Calculations on Al4TeSeS2Br4 (P1) with SCAN+rVV10 yield a calculated bandgap energy of 3.38 eV. Calculations on ordered Ge2.5Si0.5N4 (F-43m) with r²SCAN yield an E_f of -0.19 eV atom⁻¹. Calculations on MgSc2Zr (P4/mmm) with MACE-MPA-0 (machine-learned potential) yield a volume per atom of 23.4 Å³ per atom. Calculations on Au2YZn3 (P6/mmm) (lattice fixed to that of YNi2Zn3) with r²SCAN yield a D(E) averaged from about 0.2 eV below to about 0.2 eV above EF of 0.378 states/eV per atom, a direction-averaged Drude plasma frequency of 5.768 eV, an intraband plasma energy for polarisation parallel to the basal plane of 4.942 eV, an intraband plasma energy for polarisation parallel to the c axis of 7.139 eV, a direction-averaged resistivity scaling figure of merit (ρ0λ) of 12.41 10⁻¹⁶ Ω m² and a product of resistivity and electron mean free path in the ab plane of 14.54 10⁻¹⁶ Ω m². Calculations on AgCdCuGeS2Se2 (C2) with r2SCAN+rVV10 yield a harmonic mean of the directional hole effective masses of 0.243 m_e and an excess enthalpy over a mechanical mixture of I-4 AgCuCdGeSe4 and I-4 AgCuCdGeS4 of 4.763 meV/atom. With HSE06+BSE, we obtain for GaH4Rb (F-43m) a binding energy of the first direct exciton of 1.307 eV, an E_opt (first bright exciton) of 5.092 eV and a n(589 nm) with excitonic effects of 1.842. Calculations on Ba2Sb (Fm-3m) with r²SCAN yield an electronic mean free path at T = 300 K of 7.040 nm. With r²SCAN, we obtain for F4Rb2S2Te (C2/m) an E_f of -1.81 eV atom⁻¹. With DFT-LDA, we obtain for Al2CuLiS4 (I-4) (lattice fixed to that of LiCuAl2Se4) an εs of 8.9. Calculations on Ag2AlCu (I4/mmm) with optB88-vdW yield a volume per atom of 16.0 Å³ per atom. Calculations on SbCrO3 (R3c) with GGA-PBEsol yield a volume per atom of 11.7 Å³ per atom. With GW (G0W0 from r2SCAN), we obtain for Ag3PS4 (silver thiophosphate) (Pmn2_1) (+0.5% (100) biaxial strain) a calculated bandgap energy of 2.11 eV. Experimentally, unstrained Ag3PS4 (Pmn21) has a band gap of 2.43 eV (powder, diffuse reflectance). Calculations on ReSeTe3Ti (P3m1) with r²SCAN yield a D(E) averaged from about 0.2 eV below to about 0.2 eV above EF of 0.471 states/eV per atom and a spin polarization near EF of 6.42 %. Calculations on SSc2Se2 (R-3m) with PET-OMAD-S+D3(BJ) (machine-learned potential) yield a bulk modulus K of 50 GPa. With GGA-PBEsol, we obtain for Mg3HfZr2Ir3Al3 (Imm2) an εs of 36.9. With mBEEF, we obtain for TaRuO4 (Cmmm) an E_f of -2.11 eV atom⁻¹. With GGA-PBEsol, we obtain for NbW (R3) a volume per atom of 16.9 Å³ per atom. With WC, we obtain for InGa2B2As5 (R3m) (remark: doubtful: it includes the strain energy of another functional's geometry) an E_f of 0.08 eV atom⁻¹. With N12, we obtain for Cr2Ru (Fd-3m) a volume per atom of 11.9 Å³ per atom. Calculations on PdP2 (palladium diphosphide) (C2/c) (-1.6% strain applied along the [001] axis) with GW (G0W0 from r2SCAN) yield a calculated minimum vertical band gap of 1.023 eV. Calculations on Cl4CsKPd (Pmmm) with r²SCAN yield a largest Pd–ligand distance in the first coordination shell of 2.321 Å. With GFN1-xTB (tight binding), we obtain for GeSi3Sn2 (I-4m2) a volume per atom of 25.7 Å³ per atom. With SOGGA, we obtain for ilmenite-type ZnTiO3 (R-3) a volume per atom of 10.2 Å³ per atom. Calculations on AgOSc (P4/nmm) with PBEsol+U yield a D(E) averaged from about 0.2 eV below to about 0.2 eV above EF of 0.234 states/eV per atom. Calculations on GaScTe3 (Cmc2_1) with rVV10 yield a calculated minimum vertical band gap of 0.186 eV. With HSE, we obtain for CaWO4 (I41/a) (+1.5% biaxial strain in the (001) plane) a calculated bandgap energy of 5.72 eV. With r²SCAN, we obtain for Ta (tantalum) (Im-3m) a D(E) averaged from about 0.2 eV below to about 0.2 eV above EF of 1.276 states/eV per atom, a ⟨vF⟩ of 6.141 10⁵ m/s, a direction-averaged Drude plasma frequency of 8.856 eV and a direction-averaged resistivity scaling figure of merit (ρ0λ) of 4.331 10⁻¹⁶ Ω m². Experiment gives it a plasma energy of 6.2 eV. Calculations on CrAu4 (I4/m) with HSE (remark: not the ground state) yield a magnetization M of 0.87 μB per atom. Calculations on beta-germanium telluride with rVV10 yield a volume per atom of 28.3 Å³ per atom. Experimentally, it has a volume of 27.27 Å³/atom (diffraction). With GGA-PBEsol, we obtain for Al2CaZn2 (P4/nmm) a volume per atom of 18.9 Å³ per atom. Calculations on GeSi5 (I-4m2) with r²SCAN (remark: doubtful: two programs disagree under PBEsol) yield a c-axis lattice thermal conductivity at 300 K of 57.39 W/(m K). Calculations on AlCa2Si (Cmcm) (lattice fixed to that of Ca2GaAl) with HSE12s yield a calculated bandgap energy of 0.00 eV.